1. YSc₂AlN₄ (space group Cmmm), P at the N position (P_{N}) (next to 1 Al, 4 Sc and 1 Y), 1/16 substitution: r2SCAN a 6.405 Å, b-axis lattice constant 9.240 Å, unit cell dimension c 3.225 Å, mean distance between the dopant and its 6 nearest neighbours 2.453 Å, relative change in volume per atom 4.533 %
2. Mg₃Au (space group P6₃cm): r2SCAN a 8.043 Å, unit cell dimension c 8.519 Å; vs experiment: a = 8.072, c = 8.488 Å
3. Ni6InSb (space group P4/mmm), Mn substituting for Ni (next to 4 In and 8 Ni), 1 in 24: r2SCAN a 3.717 Å, unit cell dimension c 7.347 Å, mean distance between the dopant and its 12 nearest neighbours 2.654 Å, relative change in volume per atom 1.096 %
4. Gd₆MoO₁₂ (space group R3̄): PBEsol a 9.811 Å, unit cell dimension c 9.412 Å
5. Hf₂Ti₃Al₂C₃ (space group R3m), B at the C position (B_{C}) (next to 6 Hf), 1/12 substitution: r2SCAN a 3.170 Å, unit cell dimension c 49.57 Å, mean distance between the dopant and its 6 nearest neighbours 2.279 Å, relative change in volume per atom 0.722 %
6. GaSb (space group I4̄m2): r2SCAN a 5.489 Å, unit cell dimension c 3.109 Å, density 6.789 g/cm^3, average nearest-neighbor distance ⟨d_NN⟩ 2.852 Å, minimum distance between any two atoms 2.852 Å; vs experiment: GaSb (zincblende, F-43m): density = 5.613 g/cm³
7. Ge₃PO₄F₃ (space group P1): HSE06 a 4.688 Å, b-axis lattice constant 6.953 Å, unit cell dimension c 7.335 Å
8. NiAs-type AlP (space group P63/mmc): r2SCAN a 3.593 Å, unit cell dimension c 5.698 Å